LDA+U run on monoclinic CdMnCl4 [No. 12] finished: maximum local spin moment = 4.572 μB
GGA-PBE run on trigonal In2GaSbAs2 [No. 156], neutral missing Sb atom (next to 3 Ga and 1 In), calculated in a cell of 36 atoms finished: maximum local spin moment = 0.072 μB
GGA-PBEsol run on titanite-type MnSi2O5 finished: maximum local spin moment = 4.004 μB
GGA-PBEsol run on cubic Nd2Zr2O7 (neodymium zirconate) [No. 227] finished: maximum local spin moment = 2.834 μB [measured: ordered moment = 0.8 μB (cubic pyrochlore, for Nd, powder neutron diffraction)]
GGA-PBEsol run on rock salt sodium fluoride [No. 225], O dopant on a F site, 1 of 16 replaced (remark: doubtful) finished: maximum local spin moment = 0.708 μB
GGA-PBE run on orthorhombic SrI2 (strontium iodide) [No. 62], S dopant on an I site (3-fold site), 1 of 16 replaced (remark: doubtful) finished: maximum local spin moment = 0.401 μB
PBE+D3(BJ) run on WMoS4 [P-3m1], Bi substituting for Mo, 1 in 8 finished: maximum local spin moment = 0.147 μB
r²SCAN run on monoclinic Na2HPO4 (disodium hydrogen phosphate) [No. 4], N dopant on an O site (site 4 of 4), 1 of 16 replaced (remark: doubtful) finished: maximum local spin moment = 0.559 μB
GGA-PBE run on ordered SnSe1.5S0.5, Ga dopant on a Sn site (next to 6 Se) in a sheet, 1 of 12 replaced finished: maximum local spin moment = 0.053 μB
WC run on TiBiRu2O6 [R3] finished: maximum local spin moment = 0.002 μB
r²SCAN+D3(BJ) run on α-silicon nitride [No. 159], Bi dopant on a Si site (site 2 of 2), 1 of 12 replaced finished: maximum local spin moment = 0.187 μB
GGA-PBEsol run on monoclinic ordered Cd0.5Zn0.5WO4 [No. 3], neutral H interstitial, calculated in a cell of 24 atoms (remark: doubtful) finished: maximum local spin moment = 0.655 μB